Calculated properties

Compound  Symmetry  Case  Method  Remark  Result  measured
tetragonal Sr₂SnZrO₆  I4/m  -  DFT-PBEsol  -  effective mass of electrons 0.52 mₑ  -
tetragonal Nb₂RuCu  P4mm  -  LAK  -  near-Fermi-level density of states (DOS, window half-width ≈ 0.2 eV) 0.499 states/eV per atom; mean magnitude of the group velocity on the Fermi surface 4.148 10⁵ m/s  -
cubic perovskite barium plumbate  -  -  DFT-PBEsol  -  formation energy -1.7 eV atom⁻¹  -
germanium monoselenide  -  2D form, +1.6% biaxial strain in its plane  DFT-PBEsol  -  E_vac − E_VBM 4.6 eV  -
tetragonal HZO  P4̄m2  -  DFT-PBE  doubtful  lowest zone-centre optic mode frequency (negative when imaginary) 67.21 cm⁻¹  -
rock-salt InN  Fm-3m  -  DFT-r2SCAN  -  average volume per atom 13 Å3/atom  InN (P63mc): volume = 15.39 Å³/atom (diffraction)
α-cristobalite GeO2  P41212  -  PBE0  -  calculated minimum direct band gap 6.106 eV  GeO2 (rutile, P42/mnm): band gap = 4.68 eV (10 K, optical absorption)
orthorhombic YZnSn  Imma  -  PET-OMat-S (machine-learned potential)  without LO-TO splitting  ω_max(Γ) 204 cm⁻¹  -